First-principles data

- ordered GaP0.6As0.4 [C2, #5]: DFT-PBEsol theoretical band gap 1.2 eV; vs observed: GaP0.6As0.4 (alloy, F-43m): band gap 2.1 eV (300 K)
- Cr3NiN [P-4m2, #115]: SevenNet-l3i5 (machine-learned potential) (remark: doubtful) Poisson's ratio (Hill average) 0.414, longitudinal speed of sound in a polycrystal 8.059 km/s, transverse speed of sound in a polycrystal 3.080 km/s, elastic Debye temperature 473.5 K
- InHCl2 [P21/m, #11]: rev-vdW-DF2 (remark: doubtful) lattice constant a 4.331 Å
- AgCu2I4 [P-42m], -1% biaxial strain in the (110) plane: DFT-PBEsol volume 31 Å³/atom
- BaNb5O8 [P4/m]: r²SCAN+D3(BJ) formation energy -2.7 eV/atom
- HfTiVS6 [P312, #149]: PBEsol+DMFT largest lasting moment of a d shell in the paramagnet 0.996 μB, largest instantaneous moment of a d shell 1.907 μB, mass enhancement of the quasiparticles 1.810
- Na3Ba3Sb2Bi [P-62m]: hybrid DFT (HSE06) mean electron effective mass 0.15 m_e
- Mg4CoSTe4 [I-4, #82]: B3PW91 net magnetic moment 0.3 μB/atom